Simulation summary

| compound | symmetry | case | theory | remark | result | measured |
|---|---|---|---|---|---|---|
| rhombohedral Ti<sub>3</sub>AlO<sub>6</sub> | R3, no. 146 | - | MACE-MPA-0 (machine-learned potential) | - | V/N 10.2 Å^3/atom | - |
| hexagonal ordered AlTe<sub>0.5</sub>Se<sub>0.5</sub> | P6<sub>3</sub>mc, no. 186 | - | rev-vdW-DF2 | - | elastic constant C<sub>33</sub> 33.00 GPa; elastic constant C<sub>44</sub> 7.85 GPa; Poisson's ratio (Voigt–Reuss–Hill average) 0.252 | - |
| ordered W<sub>0.5</sub>Mo<sub>0.5</sub>O<sub>3</sub> | - | two-dimensional (2D) nanosheet, under an in-plane biaxial strain of -0.75% | PBEsol | doubtful | E<sub>vac</sub> − E<sub>CBM</sub> 7.14 eV | - |
| AgAu2Sn | Pmm2 | - | LAK | doubtful: it includes the strain energy of another functional's geometry | heat of formation 0.12 eV/atom | - |
| MoSSe | - | two-dimensional (2D) nanosheet | PBEsol | doubtful | ionization potential 5.32 eV | - |
| orthorhombic ordered TiSi<sub>0.5</sub>Ge<sub>0.5</sub> | Pmmm, no. 47 | +0.5% (001) biaxial strain | PBE | - | V/N 15.5 Å^3/atom | - |
| BaCl2 | Pnma | - | PBEsol | - | lattice parameter along the a axis 7.761 Å; b-axis lattice constant 4.675 Å; unit-cell edge length c 9.331 Å; ρ 4.085 g/cm3; average distance from each atom to its closest neighbor 3.079 Å; shortest Cl–X distance (X in the first shell) 3.030 Å | a = 7.878, b = 4.736, c = 9.436 Å (polycrystal, 295 K, X-ray diffraction, on the paper's own axes), density = 3.856 g/cm³ (α) |
| monoclinic HfZrTi<sub>2</sub>O<sub>8</sub> | Pm, no. 6 | uniaxial strain ε = +1.5% along [010] | PBE | - | calculated lowest direct bandgap 2.925 eV | - |
| hexagonal TiMo<sub>3</sub>S<sub>8</sub> | P-6m2, no. 187 | - | PBE+D3(BJ) | - | mean density of states in a window of roughly ±0.4 eV centred on E<sub>F</sub> 0.132 states/eV per atom | - |
| Mg2ZnO3 | Pmmm | at 1.5 GPa | PBE+D3(BJ) | - | calculated bandgap 2.49 eV | - |
| fluorite ZrO<sub>2</sub> | - | - | PET-MAD-S 1.6 (machine-learned potential) | - | VRH shear modulus G 132.8 GPa; isotropic Young's modulus in the Voigt–Reuss–Hill (VRH) scheme 337.4 GPa; elastic constant C<sub>11</sub> 569.1 GPa; elastic constant C<sub>12</sub> 83.71 GPa; elastic constant C<sub>44</sub> 86.53 GPa; Poisson's ratio (Voigt–Reuss–Hill average) 0.271 | Young's modulus = 210 GPa (cubic), C11 = 410 GPa (cubic, single crystal, Y2O3-stabilised, 4-20 wt% Y2O3), C12 = 110 GPa (cubic, single crystal, Y2O3-stabilised, 4-20 wt% Y2O3), C44 = 60 GPa (cubic, single crystal), Poisson's ratio = 0.31 (cubic, 298 K); ZrO2 (monoclinic, P21/c): shear modulus = 96.3 GPa (polycrystal, 298 K) |
| LaYGeI<sub>2</sub> | - | two-dimensional (2D) nanosheet, under an in-plane biaxial strain of +1.5% | MACE-MPA-0 (machine-learned potential) | - | E<sub>strained</sub> − E<sub>unstrained</sub> 3.377 meV atom⁻¹; average in-plane stress σ<sub>2D</sub> (+ tensile, − compressive) 1.047 N/m | - |
| cubic TlBr | Pm-3m, no. 221 | - | optB88-vdW | - | V/N 32.2 Å^3/atom | volume = 31.52 Å³/atom (diffraction) |
| cubic BaB<sub>6</sub> | Pm-3m, no. 221 | - | PBEsol | - | V/N 11.0 Å^3/atom | volume = 11.11 Å³/atom (diffraction) |
| A-type Lu<sub>2</sub>O<sub>3</sub> | - | -0.75% (0001) biaxial strain | PBE+D3 | - | E<sub>strained</sub> − E<sub>unstrained</sub> 1.270 meV atom⁻¹; half-trace of the in-plane stress tensor (compression negative) -2.121 GPa | - |
| trigonal Nd<sub>2</sub>O<sub>3</sub> | P-3m1, no. 164 | +1% (0001) biaxial strain | rigid-ion Morse (force field) | - | E<sub>strained</sub> − E<sub>unstrained</sub> 1.652 meV atom⁻¹; half-trace of the in-plane stress tensor (compression negative) 1.647 GPa | - |
| hexagonal BaAu<sub>5</sub> | P6/mmm, no. 191 | uniaxial strain ε = +3% along [1-100] | r²SCAN | - | lattice parameter along the a axis 5.935 Å; ρ 13.88 g/cm3; average distance from each atom to its closest neighbor 2.904 Å; shortest Au–X distance (X in the first shell) 2.812 Å; d<sub>max</sub> from Au to its first coordination shell 2.968 Å; average lateral strain -1.203 % | unstrained BaAu5 (CaZn5 type, P6/mmm): a = 5.69, c = 4.54 Å |
| tetragonal HfGeO<sub>4</sub> | P-42<sub>1</sub>m, no. 113 | - | PBEsol | - | calculated lowest direct bandgap 2.513 eV | - |
| HfZrSnTe6 | P3m1 | - | PBE+D3(BJ) | - | ρ 7.202 g/cm3; average distance from each atom to its closest neighbor 2.904 Å; lattice parameter along the a axis 3.958 Å; unit-cell edge length c 19.61 Å; mean bond length between the Te site and its 3 nearest neighbours 2.904 Å | - |
| AlGa3O6 | R3 | - | PBE | - | lattice parameter along the a axis 4.996 Å; unit-cell edge length c 13.49 Å; ρ 5.674 g/cm3; average distance from each atom to its closest neighbor 1.925 Å; shortest Al–X distance (X in the first shell) 1.897 Å; d<sub>max</sub> from Al to its first coordination shell 1.986 Å | - |
| cubic V<sub>4</sub>CN<sub>3</sub> | Pm-3m, no. 221 | uniaxial strain ε = -2.4% along [001] | r²SCAN | - | mean density of states in a window of roughly ±0.2 eV centred on E<sub>F</sub> 0.719 states/eV per atom; longitudinal stress in uniaxial tension (+) or compression (−) -17.87 GPa | - |
| FeCoMnNi | Pmmm | +1% uniaxial strain along [100] | MEAM (force field) | - | V/N 11.5 Å^3/atom | - |
| hexagonal ordered Si<sub>0.5</sub>Sn<sub>0.5</sub> | P6<sub>3</sub>mc, no. 186 | - | PBE | - | V/N 27.8 Å^3/atom | - |
| hexagonal WReSe<sub>4</sub> | P-6m2, no. 187 | under 2 GPa pressure | HSEsol | - | calculated bandgap 0.00 eV | - |